DFT results

Formula; Space group; System; Theory; Remark; Result; experimental value
Ba2Zr2S5; P4/mmm, No. 123; -; LDA; -; "mean density of states in a window of roughly ±0.2 eV centred on EF 0.443 states/eV per atom; arithmetic mean of the Voigt and Reuss shear moduli 34.91 GPa; aggregate Young's modulus Y (VRH) 89.75 GPa; elastic stiffness coefficient c11 182.7 GPa; elastic stiffness coefficient c12 64.21 GPa; elastic stiffness coefficient c13 32.48 GPa"; -
Na2PbI4; Cmmm, No. 65; -; PET-OMat-S (machine-learned potential); -; cell volume per atom 40.7 A^3/atom; -
scheelite-type barium molybdate; -; uniaxially strained by -3% along [100]; r2SCAN; -; "hole effective mass (harmonic mean over directions) 2.985 m₀; energy relative to the unstrained structure 2.485 meV per atom; uniaxial stress (+ tensile, − compressive) -1.513 GPa"; -
BaIrPtO6; P312, No. 149; biaxially strained by +1% in the (0001) plane, cell otherwise fixed; HSE06; -; net magnetic moment μ 0.33 μB per atom; -
Fe4Pt3Ni; Pmmm, No. 47; -; EAM (force field); without LO-TO splitting; top zone-centre optical mode 259 cm⁻¹; -
KBiSTe; Cm, No. 8; -; AK13; doubtful; hole effective mass (harmonic mean over directions) 3.055 m₀; -
Pb3CdSSe3; Cm, No. 8; -; PBEsol; -; "arithmetic mean of the Voigt and Reuss shear moduli 23.80 GPa; aggregate Young's modulus Y (VRH) 62.70 GPa; Poisson's ratio from the Hill-averaged bulk and shear moduli 0.317; polycrystalline P-wave velocity 3.341 km/s; polycrystalline shear wave velocity 1.728 km/s"; -
trigonal GST-147; -; +2.25% shear, axes [11-20] and [1-100]; r2SCAN-L; -; calculated E_gap 0.29 eV; GeSb4Te7 (amorphous): optical gap 0.5 eV (film, optical transmission)
Ge6SnSSe6; R3m, No. 160; -; HISS; -; calculated smallest valence-to-conduction band gap at the same k-point 0.900 eV; -
zinc molybdate (ZnMoO4); I41/a, No. 88; -; r2SCAN; -; hole effective mass (harmonic mean over directions) 2.958 m₀; -
ordered HgS0.5Se0.5; R3m, No. 160; R3m-ordered, unlike-pair fraction 50%; Stillinger-Weber (force field); -; cell volume per atom 26.6 A^3/atom; -
Fe3Co3Ni; Fmm2, No. 42; -; PBEsol; -; "lattice parameter a 2.844 Å; cell length b 3.905 Å; length of lattice vector c 27.30 Å; density 8.830 g/cm³; mean distance to the closest neighbouring atom 2.406 Å"; -
PbRuO3; P21/m, No. 11; -; PBEsol; -; heat of formation -1.03 eV atom⁻¹; -
MgMnRhPt; F-43m, No. 216; -; MACE-MPA-0 (machine-learned potential); -; bulk modulus 155 GPa; -
TaMnIr6; P4/mmm, No. 123; parallel spin configuration; LDA; -; net magnetic moment μ 0.33 μB per atom; -
nickel oxide (NiO); Pm-3m, No. 221; -; rSCAN; not the ground state; cell volume per atom 8.7 A^3/atom; NiO (Fm-3m): volume 9.08 Å³/atom (diffraction)
TaNb2MoW12; Fmmm, No. 69; at a pressure of 4 GPa; PET-MAD-S 1.6 (machine-learned potential); -; cell volume per atom 16.0 A^3/atom; -
C18H12CuS12; P-1, No. 2; +1.5% isotropic strain within the (010) plane; HSE06+D3(BJ); -; "mean density of states in a window of roughly ±0.4 eV centred on EF 0.109 states/eV per atom; energy relative to the unstrained structure 0.583 meV per atom; mean in-plane stress σ∥ (positive = tensile) 0.501 GPa"; -
YInS3; Cmc21; -; r2SCAN; doubtful: it includes the strain energy of another functional's geometry; heat of formation -1.56 eV atom⁻¹; -
CoMo2Si2; C2/m, No. 12; -; PET-OMat-S (machine-learned potential); -; "arithmetic mean of the Voigt and Reuss shear moduli 83.49 GPa; aggregate Young's modulus Y (VRH) 222.3 GPa; Poisson's ratio from the Hill-averaged bulk and shear moduli 0.331; polycrystalline P-wave velocity 6.590 km/s; polycrystalline shear wave velocity 3.310 km/s; Debye temperature from elastic constants 465.6 K"; -
InSbS2; P2/m, No. 10; -; PET-MAD-S 1.6 (machine-learned potential); without LO-TO splitting; top zone-centre optical mode 341 cm⁻¹; -
SnTeS4; P-1, No. 2; -; r2SCAN+D3(BJ); -; "lattice parameter a 8.228 Å; cell length b 8.264 Å; length of lattice vector c 9.776 Å; density 4.319 g/cm³; mean distance to the closest neighbouring atom 2.542 Å; shortest Te nearest-neighbour distance 2.523 Å"; -
ReNi4; I4/m, No. 87; -; PBEsol; -; bulk modulus 276 GPa; -
HfWSiGe; P21/m, No. 11; cell parameters taken from HfTiSiGe; r2SCAN; -; mean density of states in a window of roughly ±0.2 eV centred on EF 0.447 states/eV per atom; -